Simulation summary

Calculations on tetragonal CuFr5O2S in P4/mmm with PBEsol yield an average electron effective mass of 0.39 m_e. With LDA, we obtain for rhombohedral CdMg3O4 in R-3m a calculated band gap of 2.28 eV. Calculations on tetragonal CrFe2Ni in P4/mmm (at 2.5 GPa) with LDA (remark: doubtful) yield a D(E) averaged from about 0.2 eV below to about 0.2 eV above EF of 0.674 states/eV per atom, a mean magnitude of the group velocity on the Fermi surface of 2.663 10⁵ m/s, a spin polarization P close to the Fermi level of -69.47 % and a largest single-site spin moment (m_max) of 1.946 μB. With r²SCAN+rVV10, we obtain for trigonal MoNNb in P31m a V/N of 12.8 Å³/atom. With r²SCAN, we obtain for orthorhombic BiGa2O8Sb in Cmmm a lowest Γ-point phonon frequency excluding acoustic modes (imaginary reported as negative) of 101.8 1/cm. With HISS+SOC, we obtain for PtIr3Ge2Si2 in Amm2 a D(E) averaged from about 0.2 eV below to about 0.2 eV above EF of 0.363 states/eV per atom. With PET-OMat-S (machine-learned potential), we obtain for orthorhombic AsB2P in Pmc2_1 ((001)-plane biaxial strain: +1.2%) an E(ε) − E(0) of 4.377 meV/atom and a direction-averaged in-plane stress σip (positive for tension) of 4.426 GPa. Calculations on Ca2Pd3As in R-3m with PBEsol yield a lowest Γ-point phonon frequency excluding acoustic modes (imaginary reported as negative) of 81.73 1/cm. With PBEsol, we obtain for monoclinic CaCd2Li2Te4 in C2/m a V/N of 29.2 Å³/atom. Calculations on LaPdCuZn in R3m (-3.6% biaxial strain in the (11-20) plane) with r²SCAN+D3(BJ)-ATM+SOC (remark: doubtful) yield an E(ε) − E(0) of 21.59 meV/atom. With BLYP, we obtain for MgSc2Zn in Fm-3m a lowest Γ-point phonon frequency excluding acoustic modes (imaginary reported as negative) of 113.5 1/cm. With r²SCAN, we obtain for monoclinic Al4AsN2P in Pm a mean first-shell distance ⟨R⟩ for the Al site of 2.069 Å. Calculations on rhombohedral H3IS in R3m with PET-OMAD-S+D3(BJ) (machine-learned potential) yield a highest Gamma-point phonon wavenumber of the calculated cell of 2078 1/cm. With r²SCAN+rVV10, we obtain for trigonal Ga2In2PSb3 in P3m1 (uniaxial strain ∥ [0001]: -0.8%) an E(ε) − E(0) of 0.618 meV/atom and a tension-positive uniaxial stress of -0.851 GPa. With HSE06, we obtain for trigonal N4Nb2WZr in P3m1 a calculated band gap of 0.00 eV. Calculations on trigonal BGa4InP6 in P3m1 with PBEsol (remark: without LO-TO splitting) yield a top zone-centre optical mode of 717 1/cm. With DD-PBE0, we obtain for monoclinic AlBInP3 in Cm ([010] axis strained by +2.4%, remaining dimensions unchanged) a calculated smallest valence-to-conduction band gap at the same k-point of 1.252 eV. Calculations on B2 RuV in Pm-3m with PBEsol yield a V/N of 13.1 Å³/atom. Experimentally, it has a volume of 13.37 Å³/atom (diffraction). Calculations on orthorhombic C3Ge3Si2 in Fmm2 with PBEsol (remark: doubtful: the gap is so narrow that the bands may be crossed or inverted) yield a calculated band gap of 0.13 eV. Calculations on trigonal HfSeTe in P-3m1 with r²SCAN+D3(BJ) yield a D(E) averaged from about 0.2 eV below to about 0.2 eV above EF of 0.205 states/eV per atom. With PET-MAD-S 1.6 (machine-learned potential), we obtain for Rb2MgCdAs2 in P-4m2 an elastic stiffness c44 of 13.21 GPa, a ν (Hill average) of 0.228, a vL (polycrystal) of 3.365 km s⁻¹, an aggregate shear-wave velocity VS of 1.998 km s⁻¹ and a θD^el of 214.4 K. Calculations on tetragonal As2NbNiSr in I-4m2 with r²SCAN yield a lowest Γ-point phonon frequency excluding acoustic modes (imaginary reported as negative) of 75.00 1/cm. With LDA, we obtain for orthorhombic CGe3Si2Sn2 in Amm2 a bulk modulus B of 80 GPa. With WC, we obtain for ZnCd5S4Te2 in P1 a calculated band gap of 0.54 eV. With r²SCAN, we obtain for orthorhombic AlCo2La2 in Immm a lowest Γ-point phonon frequency excluding acoustic modes (imaginary reported as negative) of 66.18 1/cm. With PBEsol, we obtain for rhombohedral SSeSn4Te2 in R3m (at 3 GPa) (remark: without LO-TO splitting) a top zone-centre optical mode of 202 1/cm. Calculations on Cu2InScO4 in C2/m with r²SCAN yield a V/N of 13.3 Å³/atom. Calculations on monoclinic Ga2N5Sc3 in C2/m with PBEsol (remark: without LO-TO splitting) yield a top zone-centre optical mode of 661 1/cm. Calculations on monoclinic S3Te2Zn5 in C2 with LDA yield a V/N of 21.8 Å³/atom. With PBEsol, we obtain for Ruddlesden-Popper Ba2O4Zr ((001)-plane biaxial strain: -1.5%) a static dielectric constant of 35.0. With evGW@r²SCAN, we obtain for cubic ClScSe in F-43m a calculated band gap of 3.33 eV. With r²SCAN+D3(BJ), we obtain for L12 Ag3Mg a D(E) averaged from about 0.2 eV below to about 0.2 eV above EF of 0.271 states/eV per atom.